r²SCAN gives BaSe4V (No. 2) a volume of 31.7 Å³ per atom.
r²SCAN predicts that a (100) slab of GeS3Tl2 (No. 36) has an ionization potential of 4.84 eV.
r²SCAN predicts that a (102) slab of BaCdO2 (No. 122) has an ionization potential of 3.81 eV.
r²SCAN gives ScSi2Y2 (No. 127) a largest atomic moment of 0.16 μB, a magnetisation of 0.06 T, a size of the spin polarisation at Fermi level of 0.00 % and a lead of parallel spins over the best other order of 7 meV per magnetic atom.
r²SCAN gives C2MnMo2Ta (No. 7) a net moment of 0.44 μB per atom.
PBEsol predicts that a (112) slab of CMn2Mo (No. 63) (no spin) has a surface energy of 3.04 J/m².
r²SCAN predicts that AgAlO3Zn (No. 8) has a density of 5.98 g/cm³, an energy above competing phases of 54 meV/atom and a cohesive energy of 4.69 eV/atom.
r2SCAN+rVV10 predicts that Cl6ReSn (No. 147) has a largest atomic moment of 1.73 μB, a magnetisation of 0.00 T and a lead of parallel spins over the best other order of -21 meV per magnetic atom.
r2SCAN+U gives MoNi3O6 (No. 164) a net moment of 0.00 μB per atom.
r2SCAN+rVV10 gives a (0001) slab of Cs2Ga6Ge3Te14 (No. 164) a surface energy of 0.29 J/m².
PBEsol gives Au6NiPd4 (No. 12) (remark: the magnetic order is undecided) a net moment of 0.00 μB per atom.
r2SCAN+rVV10 predicts that TbTiVN4 (P-1) has an energy of formation of -1.59 eV per atom.
r²SCAN predicts that C2Co2LaY (No. 132) has a bulk modulus of 121 GPa.
r2SCANh predicts that bismuth trioxide (Bi2O3) (No. 77) has a volume of 22.4 Å³ per atom. In experiments on Bi2O3 (P-421c), the volume is 16.88 Å³/atom (diffraction).
LDA predicts that a (221) slab of Cu3Au-type Pt3V has a work function of 5.32 eV.
PBEsol gives cadmium polonide (CdPo) (No. 58) a volume of 35.8 Å³ per atom. Experiment gives CdPo (F-43m) a volume of 37.01 Å³/atom (diffraction).